Simulation summary

CuScBaS3 in Cmcm; HSE06; theoretical lowest direct band-gap energy E_dir 1.999 eV [measured: optical gap 2.06 eV (at an unstated temperature, by diffuse reflectance, on a powder)]
TiLi2K2Se4 in C222, +2.25% shear deformation between [100] and [001]; HSE06; theoretical lowest direct band-gap energy E_dir 2.704 eV
Na2K3RbAs2 in P3m1, uniaxial [11-20] strain of -3%; TPSS; theoretical lowest direct band-gap energy E_dir 0.223 eV
Al4InP3As2 in Imm2, under biaxial strain of -3.6% in the (001) plane, other dimensions fixed; HSE06; theoretical lowest direct band-gap energy E_dir 2.205 eV; E_strain 35.39 meV per atom; average in-plane stress (σxx + σyy)/2 (tensile > 0) -7.566 GPa
WNb2O8 in Cm; r2SCAN; theoretical lowest direct band-gap energy E_dir 2.686 eV
molybdenum dinitride (MoN2) in P-6m2; PBEsol; theoretical lowest direct band-gap energy E_dir 1.317 eV
GaZnAsO in Pca21; DD-PBE0; theoretical lowest direct band-gap energy E_dir 1.117 eV
Ag2SiTe3 in Cmc21; r2SCANh; theoretical lowest direct band-gap energy E_dir 1.385 eV